compound, symmetry, case, measured, theory, remark, result
ordered TiS0.25Te1.75, No. 156, same cell size and shape as Mo4STe7, -, HSE06, -, calculated band gap 0.00 eV
CNb2, No. 164, -2.4% uniaxial strain parallel to [0001], -, PBEsol, -, "density of states within about 0.2 eV of the Fermi level 0.545 states/eV per atom; mean Fermi velocity 3.160 10⁵ m/s; energy relative to the unstrained cell 9.752 meV/atom; uniaxial stress, positive in tension -9.049 GPa"
SnGe, F-43m, at 1 GPa, -, GFN1-xTB (tight binding), -, volume 27.9 Å³/atom
Cu2CrS4, P-42m, -2% biaxial strain in the (001) plane, -, r2SCAN+rVV10, -, strain normal to the (001) plane 1.091 %
Au2BiIn, No. 6, -, -, MACE-MPA-0 (machine-learned potential), doubtful: it relaxed to a cell whose proportions differ from the given one's by over 8%, formation energy -0.13 eV/atom
Cd2Sn2S3Se, R3m, -, -, TPSSh, -, calculated smallest direct gap 0.564 eV
CrRh4, No. 87, +0.5% uniaxial strain parallel to [100], -, WC, -, density of states within about 0.2 eV of the Fermi level 1.070 states/eV per atom; spin polarisation near the Fermi level 21.34 %; largest spin moment on one atom 2.240 μB
La3YO6, Cm, -, -, HSE06, -, calculated band gap 5.38 eV
CdHg2MgSe4, No. 121, +0.8% uniaxial strain parallel to [100], -, evGW0@r2SCAN, -, calculated smallest direct gap 0.977 eV
Cd3SeSTe, C2221, -, -, BEEF-vdW, -, volume 31.2 Å³/atom
Ag2HgS2SeTeZr, No. 1, -, -, MACE-MPA-0 (machine-learned potential), without LO-TO splitting, highest zone-center phonon frequency 312 cm-1
VRh3, R-3m, -, VRh3 (Pm-3m): volume = 13.66 Å³/atom (diffraction), r2SCAN+SOC, -, volume 13.4 Å³/atom
Ga3Hf2N3Zr4, No. 1, -, -, PBEsol, -, bulk modulus 158 GPa
NiPRh, No. 129, -, -, HISS, -, calculated band gap 0.00 eV
half-Heusler AsIrTi, No. 216, -, -, LDA, -, bulk modulus 197 GPa
Ge4Mg2S3Se3, No. 8, -, -, PBEsol, without LO-TO splitting, highest zone-center phonon frequency 282 cm-1
AlBaGa2Zn, No. 119, -, -, HSE06, -, elastic constant C33 90.91 GPa; elastic constant C44 54.85 GPa; Poisson's ratio (Hill average) 0.185; longitudinal speed of sound in a polycrystal 4.479 km/s; transverse speed of sound in a polycrystal 2.785 km/s; elastic Debye temperature 324.3 K
Sc6Ga2N, Fm-3m, "+1% biaxial strain in the (001) plane, other dimensions held", -, r2SCAN, -, mean distance to the nearest neighbour 2.380 Å; shortest distance from Ga to its first shell of neighbours 3.118 Å; longest distance from Ga to its first shell of neighbours 3.134 Å
CGeSi6, No. 160, -, -, HSE12s+SOC, -, volume 18.0 Å³/atom
Al2CO, R-3m, +1% biaxial strain in the (11-20) plane, -, HSE06, without LO-TO splitting, highest zone-center phonon frequency 774 cm-1
CdMg2P2, No. 156, -, -, PET-OMAD-S (machine-learned potential), -, elastic constant C44 25.94 GPa; Poisson's ratio (Hill average) 0.326; longitudinal speed of sound in a polycrystal 5.061 km/s; transverse speed of sound in a polycrystal 2.574 km/s; elastic Debye temperature 318.7 K
Al3InP2Sb2, No. 8, -, -, PET-OMat-S (machine-learned potential), -, shear modulus (Hill average) 32.12 GPa; Young's modulus (Hill average) 81.31 GPa; Poisson's ratio (Hill average) 0.266; Vickers hardness (empirical estimate) 4.850 GPa; longitudinal speed of sound in a polycrystal 5.055 km/s; transverse speed of sound in a polycrystal 2.855 km/s
AgLiO6Ta2, No. 146, -, -, r2SCAN+D3(BJ)-ATM, -, volume 11.4 Å³/atom
Al2NbO8Ta, No. 71, -, -, AM05, -, hole mass (harmonic mean over directions) 1.651 m_e